Calculated properties

Compound & Symmetry & Theory & Mean atomic volume [Å3/atom] & experiment \\
\hline
Li3Pd2Pt & P-62m & DFT-r2SCAN & 14 & - \\
HgAlS$_2$ (mercury aluminum sulfide) & P$\bar{1}$ & r2SCAN+rVV10 & 24 & - \\
Sr$_2$ScAsO$_6$ & P$\bar{3}$m1 & DFT-r2SCAN & 12 & - \\
elpasolite K$_2$LiAlF$_6$ & - & DFT-r2SCAN & 12 & volume = 12.06 Å³/atom (diffraction) \\